First-principles data

formula & symmetry & system & observed & method & result \\
\hline
orthorhombic CrFeCoB$_4$ & Imm2 & - & - & GGA-PBE & V/N 7.7 Å³/atom \\
trigonal Mg$_2$NiF$_6$ & P$\bar{3}$1m & - & - & r²SCAN+U & magnetic moment 0.00 μ_B/atom \\
monoclinic MnVO(PO$_4$) & C2/c & - & - & r²SCAN+rVV10 & V/N 10.8 Å³/atom \\
orthorhombic Na$_2$AuH$_3$ & Immm & - & - & r2SCAN meta-GGA & computed energy gap 0.00 eV \\
orthorhombic Li$_2$BaTiSe$_4$ & Fddd & no spin & - & GGA-PBE & V/N 27.2 Å³/atom \\
Ba2IrH5 & P4/nmm & - & - & HSE06 hybrid DFT & computed energy gap 0.79 eV \\
γ-InSe & R3m & - & electronic permittivity 7.4 (in the basal plane) & r2SCAN meta-GGA & high-frequency dielectric constant ε$_∞$ (r2SCAN) 7.23 \\
orthorhombic Be$_2$Al$_2$O$_5$ & C222$_1$ & - & - & r2SCAN meta-GGA & computed energy gap 6.96 eV \\
rhombohedral LiGeP & R$\bar{3}$m & - & - & rev-vdW-DF2 & enthalpy of formation -0.31 eV atom⁻¹ \\
Cs2Se & I4/mmm & - & - & rev-vdW-DF2 & V/N 49.2 Å³/atom \\
tetragonal KNbO$_2$S & P4mm & - & - & r²SCAN+rVV10 & K$_0$ 72 GPa \\
tetragonal ordered Sr$_{0.5}$Ca$_{0.5}$MgSi & P4/nmm & - & - & r2SCAN meta-GGA & magnetic moment 0.00 μ_B/atom \\